Formula  Space group  Case  Functional  Remark  Result  experiment
UMo2B6  Immm  -  r2SCAN  -  theoretical density 8.88 g/cc; energy relative to the most stable decomposition products 35 meV/atom; E_coh per atom 6.50 eV atom⁻¹; N(EF) 0.34 per eV per atom  -
YIrSn  P-62m  -  r2SCAN  -  theoretical density 10.49 g/cc; energy relative to the most stable decomposition products -75 meV/atom; E_coh per atom 5.74 eV atom⁻¹; N(EF) 0.79 per eV per atom  -
C3S2Cl4  Cmme  -  r²SCAN+D4  -  mean atomic volume 21.5 Å³ per atom  -
LiLaMgIrO6  R3  -  r2SCAN  the magnetic order is undecided  magnetic moment 0.00 μB per atom  -
Li2BaCu2P2  P63/mmc  -  HSE06  -  mean atomic volume 17.5 Å³ per atom  -
ZrTa6B4C5  P-6m2  -  r2SCAN  -  calculated band gap 0.00 eV  -
MnSeO4  I-4  -  r²SCAN+U  -  mean atomic volume 19.2 Å³ per atom  MnSeO4 (Pnma): volume = 13.39 Å³/atom (diffraction)
NaGeB3  Cmcm  -  r2SCAN  -  r2SCAN electronic dielectric constant 8.64  -
Cs2CoO3  Cmce  -  r²SCAN+U  -  calculated direct band gap 1.81 eV  -
AlF3  C2/c  -  HSE06  -  mean atomic volume 11.1 Å³ per atom  AlF3 (R-3c): volume = 10.92 Å³/atom (diffraction)
FeVO3  R3c  -  r²SCAN+rVV10  -  theoretical density 5.21 g/cc; energy relative to the most stable decomposition products 21 meV/atom; E_coh per atom 5.90 eV atom⁻¹; N(EF) 0.27 per eV per atom  -
TlYS2  P63/mmc  -  r2SCAN  -  theoretical density 5.60 g/cc; energy relative to the most stable decomposition products 41 meV/atom; E_coh per atom 4.72 eV atom⁻¹  -
CdNi2O3  P-3m1  start: HSE06  spin-polarised G0W0 from HSE06  -  separation between the conduction band edge and the lowest unoccupied d level in G₀W₀ starting from HSE06 1.91 eV  -
LiPd2GaO6  C2/m  -  r2SCAN  -  formation enthalpy -1.14 eV atom⁻¹  -
NaZnIn2S4  R-3m  -  r²SCAN+rVV10  -  theoretical density 4.73 g/cc; energy relative to the most stable decomposition products 117 meV/atom; E_coh per atom 3.41 eV atom⁻¹; N(EF) 0.16 per eV per atom  -
RbZn4As3  P4/mmm  gap: HSE06, wavelength: 589, thickness: 500  r2SCAN  -  calculated Kane energy at the minimum direct band gap 0.05 eV  -